[HSE06] Hf2S (space group P6_3/mmc), under biaxial strain of -1.2% in the (10-10) plane: volume = 19.1 Å³/atom
[r²SCAN] ZrPdIn2 (space group P4/mmm): volume = 19.7 Å³/atom
[PET-OMAD-S (machine-learned potential)] TiSiC2 (space group P3m1), under 9 GPa pressure: volume = 11.1 Å³/atom
[AM05] Ga2S3 (space group Imm2): volume = 21.9 Å³/atom; vs experimental value: Ga2S3 (Cc): volume 21.34 Å³/atom (294 K, diffraction)
[LAK] Pb3SnO (space group Pm-3m): volume = 27.5 Å³/atom
[MACE-MPA-0 (machine-learned potential)] Ca2PdAl3 (space group R-3m): volume = 20.4 Å³/atom
[revTPSS] Sc2Te (space group P-3m1): volume = 25.9 Å³/atom
[PBEsol] CuAl4 (space group R-3m): volume = 15.1 Å³/atom
[HSE06] Cu2Ga2Te3S (space group C2): volume = 25.2 Å³/atom
[PET-OMat-S (machine-learned potential)] Ru2Ni (space group P-3m1), under biaxial strain of +1.6% in the (0001) plane: volume = 13.3 Å³/atom
[BLYP] CaYPt4Zn2 (space group P-6m2): volume = 20.0 Å³/atom
[PBEsol] Ti2SiGeTe2 (space group P-4m2): volume = 18.7 Å³/atom
[vdW-DF3-opt2] B2 PtAl (space group Pm-3m): volume = 14.5 Å³/atom
[PBEsol] BeHgMg2Te4 (space group R3m): volume = 30.7 Å³/atom
[r²SCAN] Hf2Ir (space group I4/mcm): volume = 19.8 Å³/atom
[MS0] Y2CuGa (space group Fm-3m): volume = 22.0 Å³/atom